Computed values

Q: What does DFT-PBE give for the (11-20) surface of Sn2GeSTe2 (space group P3m1) (4.2 Å film)?
A: The ionization energy is 4.72 eV.

Task: estimate the DFT-PBE result for W_Ta (site 3 of 4) in TiTa₇C₈ (space group #47) (x_W = 14.3%).
Answer: unit-cell parameter a 3.142 Å, unit-cell parameter b 4.455 Å, cell length c 12.59 Å, average nearest-neighbor distance at the 6-coordinate dopant site 2.220 Å and change in cell volume per atom -0.880 %

Q: What does DFT (LDA) give for the (111) surface plane of cesium hafnium chloride (space group #225) (17.9 Å thick)?
A: The electron affinity (EA) is 2.94 eV.

Q: What does DFT-PBE give for HgAs₂O₆ (space group #162)?
A: The unit-cell parameter a is 4.956 Å, the cell length c is 5.114 Å, the calculated density is 6.814 g/cm3, the average nearest-neighbor distance is 1.930 Å and the average distance between As and its 6 nearest neighbours is 1.869 Å.
Experimentally, it has a = 4.85, c = 4.985 Å (293 K, diffraction).

Q: What does r²SCAN+D3(BJ)-ATM give for a two-dimensional crystal of CdTeMoO₆ (space group #113) (thickness 1 layer)?
A: The ionization energy is 8.30 eV.

Q: What does EAM (force field) give for the (001) surface plane of AgAu₄ (space group #71) (22.1 Å thick)?
A: The surface energy is 1.22 J/m2.

Task: estimate the DFT (LDA) result for a two-dimensional crystal of Ge₂SSe (space group #11) (2 layers thick).
Answer: electron affinity (EA) 3.84 eV

Q: What does MACE-MPA-0 (machine-learned potential) give for V_Si (q = 0) in CuNiSi (space group #216) (24-atom supercell, referenced to the pure elements)?
A: The defect formation energy is 2.63 eV.